Simulation summary

[PBE+U] LiSr2Fe3O6 [Fmmm]: max. atomic spin moment ms = 3.620 Bohr magnetons
[DFT (PBE)] antifluorite lithium telluride [Fm-3m, no. 225], uniaxially strained by -4.5% along [001]: average volume per atom = 22.5 Å³/atom [experiment: unstrained Li2Te (Fm-3m): volume = 22.93 Å³/atom (diffraction)]